Ta3VSb12O32 (space group P1)
functional: r²SCAN
remark: the magnetic order is undecided
net spin moment: 0.04 μ_B/atom

CdIr2Se4 (space group Fd-3m), start: r²SCAN
functional: GW (G₀W₀@r2SCAN)
calculated E_gap: 1.45 eV

Mo6Ru3PtN2 (space group R32)
functional: r²SCAN
cell volume per atom: 13.2 Å³/atom

CoAl3(11-26) surface (space group P6_3/mmc), no spin
functional: r²SCAN
surface energy γ: 1.61 J/m^2

LiSr2Mg2AlN4 (space group P2_1/m)
functional: an estimate of Ce³⁺'s light (PBEsol ΔSCF and a learned potential's force constants, scaled to measurement)
estimated E_em (Ce³⁺, 5d→4f): 1.78 eV

Ba4Sr3Y5Al3SiO18N2 (space group Pm)
functional: r²SCAN
shear modulus of elasticity: 75 GPa
modulus of elasticity in tension: 185 GPa

Y2Si2O7 (space group C2/c)
functional: r2SCAN+rVV10
cell volume per atom: 12.2 Å³/atom
measured: Y2Si2O7 (C2/m): volume 12.91 Å³/atom (100 K, diffraction)

Rb2UO4 (space group I4/mmm)
functional: r²SCAN
cell volume per atom: 19.0 Å³/atom

BN (space group P6_3mc)
functional: r2SCAN+D4
cell volume per atom: 5.8 Å³/atom
measured: BN (F-43m): volume 5.91 Å³/atom (diffraction)

Ba3Ca3IrGa2 (space group P-62m)
functional: r²SCAN
cell volume per atom: 34.0 Å³/atom

Ti3RuO8 (space group Immm)
functional: r²SCAN
largest atomic magnetic moment: 1.08 Bohr magnetons
magnetization: 0.00 T
abs((N_↑ − N_↓)/(N_↑ + N_↓)) at E_F: 0.00 %
E(lowest non-FM order) − E(FM): -34 meV per magnetic atom

Cs3W2Si2N8 (space group Pmm2)
functional: r²SCAN
shear modulus of elasticity: 50 GPa
modulus of elasticity in tension: 132 GPa